{"compound": "Cd4Se3S", "space_group": "P-43m", "method": "r2SCAN", "shear modulus G [GPa]": 16, "modulus of elasticity [GPa]": 43}
{"compound": "Rb2ZnAlAs2Br", "space_group": "Cmme", "method": "r2SCAN", "shear modulus G [GPa]": 17, "modulus of elasticity [GPa]": 42}
{"compound": "Zr3GeB4", "space_group": "P-6m2", "method": "r2SCAN", "shear modulus G [GPa]": 148, "modulus of elasticity [GPa]": 354}
{"compound": "TiTaB2 (titanium tantalum boride)", "space_group": "Amm2", "method": "r2SCAN", "shear modulus G [GPa]": 213, "modulus of elasticity [GPa]": 501}
{"compound": "BiIn2S4 (bismuth indium sulfide)", "space_group": "P4/nnc", "method": "r²SCAN+rVV10", "shear modulus G [GPa]": 15, "modulus of elasticity [GPa]": 37}
{"compound": "LaAcTc2O10 (lanthanum actinium technetium oxide)", "space_group": "P-4m2", "method": "r2SCAN", "shear modulus G [GPa]": 10, "modulus of elasticity [GPa]": 26}
{"compound": "Mg3SbAs", "space_group": "P3m1", "method": "r²SCAN+rVV10", "shear modulus G [GPa]": 15, "modulus of elasticity [GPa]": 42}
{"compound": "Na6CaBi2Mg2HgO12", "space_group": "P2", "method": "r2SCAN", "shear modulus G [GPa]": 51.4, "modulus of elasticity [GPa]": 129}
{"compound": "MgHfNi4", "space_group": "F-43m", "method": "r2SCAN", "shear modulus G [GPa]": 79, "modulus of elasticity [GPa]": 206}
{"compound": "Na3NbO4 (sodium niobium oxide)", "space_group": "I-43m", "method": "r2SCAN", "shear modulus G [GPa]": 52, "modulus of elasticity [GPa]": 126}
{"compound": "NF3", "space_group": "P63", "method": "r²SCAN+rVV10", "shear modulus G [GPa]": 3.6, "modulus of elasticity [GPa]": 9.2}
{"compound": "Nd2InN3 (neodymium indium nitride)", "space_group": "Pnma", "method": "r2SCAN", "shear modulus G [GPa]": 71, "modulus of elasticity [GPa]": 181}
{"compound": "Ga3AsS3", "space_group": "Cm", "method": "r²SCAN+rVV10", "shear modulus G [GPa]": 29, "modulus of elasticity [GPa]": 73}
{"compound": "AlCr6Rh3O24 (aluminum chromium rhodium oxide)", "space_group": "R3", "method": "r²SCAN+U", "shear modulus G [GPa]": 31, "modulus of elasticity [GPa]": 72}
{"compound": "Li3NiIr5Zn", "space_group": "Cm", "method": "PBEsol", "shear modulus G [GPa]": 82, "modulus of elasticity [GPa]": 216}
{"compound": "Li2BaSiS4", "space_group": "I-42m", "method": "r2SCAN", "shear modulus G [GPa]": 24, "modulus of elasticity [GPa]": 61}
{"compound": "LiAl2B4N", "space_group": "R-3m", "method": "r2SCAN", "shear modulus G [GPa]": 113, "modulus of elasticity [GPa]": 273}
{"compound": "Pb5Bi2Te8 (lead bismuth telluride)", "space_group": "C2/m", "method": "r²SCAN+rVV10", "shear modulus G [GPa]": 25, "modulus of elasticity [GPa]": 63}
{"compound": "PbThTeO6", "space_group": "P212121", "method": "PBEsol", "shear modulus G [GPa]": 45, "modulus of elasticity [GPa]": 121}
{"compound": "CrTiNbO6", "space_group": "P3", "method": "r2SCAN", "shear modulus G [GPa]": 124, "modulus of elasticity [GPa]": 306}
{"compound": "BaMo2O4 (barium molybdenum oxide)", "space_group": "Pnma", "method": "r²SCAN+U", "shear modulus G [GPa]": 68, "modulus of elasticity [GPa]": 179}
{"compound": "TlAgS (thallium silver sulfide)", "space_group": "Pnma", "method": "r2SCAN", "shear modulus G [GPa]": 11, "modulus of elasticity [GPa]": 29}
{"compound": "NaNbS2 (sodium niobium sulfide)", "space_group": "P63/mmc", "method": "r²SCAN+rVV10", "shear modulus G [GPa]": 56, "modulus of elasticity [GPa]": 139}
{"compound": "MoRuSi (molybdenum ruthenium silicide)", "space_group": "Pnma", "method": "r2SCAN", "shear modulus G [GPa]": 85, "modulus of elasticity [GPa]": 230}
{"compound": "Ag2CuO4 (silver copper oxide)", "space_group": "P-1", "method": "r²SCAN+U", "shear modulus G [GPa]": 24, "modulus of elasticity [GPa]": 66}
{"compound": "2H-CuFeO2", "space_group": "P63/mmc", "method": "r²SCAN+U", "shear modulus G [GPa]": 50, "modulus of elasticity [GPa]": 136}
{"compound": "tetragonal Mo5Si3", "expt.": "shear modulus 126 GPa (single crystal, average of single-crystal elastic constants), Young's modulus 323 GPa (single crystal, average of single-crystal elastic constants)", "method": "r2SCAN", "shear modulus G [GPa]": 132, "modulus of elasticity [GPa]": 337}
{"compound": "YScO2Se", "space_group": "P3m1", "method": "r2SCAN", "shear modulus G [GPa]": 68, "modulus of elasticity [GPa]": 172}
{"compound": "CdBe4Te5 (cadmium beryllium telluride)", "space_group": "P-4m2", "method": "r²SCAN+rVV10", "shear modulus G [GPa]": 32, "modulus of elasticity [GPa]": 82}
{"compound": "Pd3CuZn5 intermetallic", "space_group": "C2/m", "method": "r2SCAN", "shear modulus G [GPa]": 34, "modulus of elasticity [GPa]": 95}
{"compound": "Hf6WO6N6", "space_group": "R-3", "method": "r2SCAN", "shear modulus G [GPa]": 108, "modulus of elasticity [GPa]": 283}
{"compound": "Tm4As3S3", "space_group": "P4mm", "method": "r2SCAN", "shear modulus G [GPa]": 53, "modulus of elasticity [GPa]": 131}